Simulation summary

When Au₂Ho [No. 139] is calculated with SCAN, the enthalpy of formation is -1.07 eV/atom.

We ran BLYP on C₃Fe₇ [No. 62] and found that its enthalpy of formation is 0.16 eV/atom.

When Ag2O4W (phase not stated) is measured, the formation enthalpy is -221.2 kcal/mol (298 K). When Ag₂O₄W [No. 34] is calculated with HSEsol, the enthalpy of formation is -1.28 eV/atom.

In experiments on NiS (P63/mmc), the formation enthalpy is -92.8 kJ/mol (NiAs type, 298 K). We ran DFT-PBE on alpha-NiS and found that its enthalpy of formation is -0.28 eV/atom.

Measurements on CuGaTe2 (I-42d) find a formation enthalpy of -168.2 kJ/mol. When chalcopyrite CuGaTe2 [I-42d] is calculated with revTPSS, the enthalpy of formation is -0.18 eV/atom.

When 3R-CuLaO₂ is calculated with revPBE+D3, the enthalpy of formation is -2.16 eV/atom.

We ran DFT (LDA) on LuCd4O(BO3)3 [Cm] and found that its enthalpy of formation is -2.27 eV/atom.

We ran r²SCAN+rVV10 on KEuPSe4 [P21/m] and found that its enthalpy of formation is -1.16 eV/atom.

In experiments on USi2 (I41/amd), the formation enthalpy is -131 kJ/mol (direct-reaction calorimetry). When USi2 [I41/amd] is calculated with OFR2, the enthalpy of formation is -0.30 eV/atom.

Measurements on GeI2 (P-3m1) find a formation enthalpy of -77.83 kJ/mol, or -0.2689 eV/atom (powder, 298 K, solution calorimetry). When CdI2-type GeI₂ [No. 164] is calculated with HSEsol, the enthalpy of formation is -0.33 eV/atom.

When chalcopyrite LiGaTe2 [I-42d] is calculated with vdW-DF3-opt2, the enthalpy of formation is -0.59 eV/atom.

When defect chalcopyrite HgGa2Se4 [I-4] is calculated with B3LYP, the enthalpy of formation is -0.58 eV/atom.